With DFT-r2SCAN, we obtain for LaTaTe4 (Cmc21, #36) a volume of 33.2 Å³/atom. Calculations on InNZr2 MAX phase (biaxial ε∥ = -1%, (11-20) plane) with PET-OMAD-S (machine-learned potential) yield a volume of 16.8 Å³/atom. Calculations on TiPtCu2 (I4/mmm) with DFT-PBEsol yield a volume of 13.2 Å³/atom. Calculations on Ag2BGaS2Se2 (C2, #5) with DFT-HSE06 yield a volume of 20.4 Å³/atom. Calculations on ZnCdBr4 (P2221) with PET-MAD-S 1.6 (machine-learned potential) yield a volume of 32.8 Å³/atom. With revTPSS, we obtain for B2 AlIr (uniaxial strain ∥ [001]: -2.25%) a volume of 13.2 Å³/atom. With DFT-PBEsol, we obtain for Sb3AlN3P (P3m1) a volume of 18.6 Å³/atom. With DFT (LDA), we obtain for Al2CoGa (Cmcm, #63) a volume of 13.5 Å³/atom. With vdW-DF3-opt2, we obtain for CoPtTiW (Pmmm, #47) a volume of 14.0 Å³/atom. Calculations on zircon-type O4VY with mBEEF yield a volume of 13.4 Å³/atom. When O4VY (I41/amd) is measured, the volume is 13.28 Å³/atom (diffraction). Calculations on PSbZn (I212121, #24) with r²SCAN+SOC yield a volume of 22.6 Å³/atom. Calculations on HgPb3S3Te (Pmm2, #25) with DFT-HSE06 yield a volume of 28.7 Å³/atom. Calculations on BaCa2P2 (P-3m1) with MS-PBEl yield a volume of 31.7 Å³/atom. Calculations on Ca4ClF7 (Pm) with DFT-PBEsol yield a volume of 15.2 Å³/atom. Calculations on P2SiZn (Cm, #8) with DFT-PBEsol yield a volume of 18.8 Å³/atom. With DFT-PBEsol, we obtain for Ag10InSn (C2/m) (-1.5% biaxial strain in the (001) plane) a volume of 17.4 Å³/atom. With mBEEF, we obtain for CNbTi (Cm, #8) a volume of 13.3 Å³/atom. With HSE06+D3(BJ), we obtain for HfZr3Se6Te2 (P3m1) (+1.5% biaxial strain in the (0001) plane) a volume of 25.4 Å³/atom. With PET-MAD-S 1.6 (machine-learned potential), we obtain for VIr3 (Pm-3m) a volume of 13.9 Å³/atom. When VIr3 (Pm-3m) is measured, the volume is 13.83 Å³/atom (diffraction). Calculations on anatase-type O2Zr (at 4 gigapascals) with SCAN yield a volume of 14.0 Å³/atom. Experimentally, O2Zr (P21/c) at ambient pressure has a volume of 11.70 Å³/atom (diffraction). Calculations on Al4IrPt (C2/m, #12) with HISS yield a volume of 14.1 Å³/atom. Calculations on Ba3InO (Pm-3m, #221) (biaxial ε∥ = +2%, (001) plane) with SevenNet-l3i5 (machine-learned potential) yield a volume of 35.2 Å³/atom. With DFT-r2SCAN, we obtain for AlLaN4Sc2 (R3m, #160) a volume of 12.1 Å³/atom. Calculations on Ag2MgSc3 (P4/mmm, #123) with DFT-PBEsol yield a volume of 20.4 Å³/atom.